First-principles data

| Compound | Space group | Case | experiment | Method | Cell volume per atom [Å3/atom] |
|---|---|---|---|---|---|
| monoclinic AuInPd4 | #12 | - | - | MACE-MPA-0 (machine-learned potential) | 16.5 |
| hexagonal Li3Ru2Y | #191 | - | - | r²SCAN | 16.3 |
| orthorhombic Ca2CuO3 | #71 | P = 15 GPa | Ca2CuO3 (Immm) at ambient pressure: volume 12.56 Å³/atom (diffraction) | MACE-MPA-0 (machine-learned potential) | 11.6 |
| tetragonal CoFePd6 | #123 | -0.75% equibiaxial strain in (001) | - | PET-OMat-S (machine-learned potential) | 14.5 |
| orthorhombic CdO4Pb2Zn | #44 | P = 7.5 GPa | - | r²SCAN | 15.2 |
| monoclinic CdMg4O6Zn | #5 | uniaxial [010] strain of +1% | - | GGA-PBEsol | 10.2 |
| tetragonal Mg2Sc2Ta | #139 | - | - | OFR2 | 21.4 |
| tetragonal Al7AsSb6 | #119 | - | - | HSE | 28.4 |
| monoclinic AlSiTe3 | #12 | - | - | LDA | 28.0 |
| TiAl2 | Cmmm | at 3 GPa | TiAl2 (Cmmm) at ambient pressure: volume 16.09 Å³/atom (diffraction) | EAM (force field) | 16.4 |
| cubic PbPt7 | #225 | - | - | r²SCAN | 16.2 |
| hexagonal SeZn | #194 | - | SeZn (F-43m): volume 22.55 Å³/atom (diffraction) | GGA-PBEsol | 18.5 |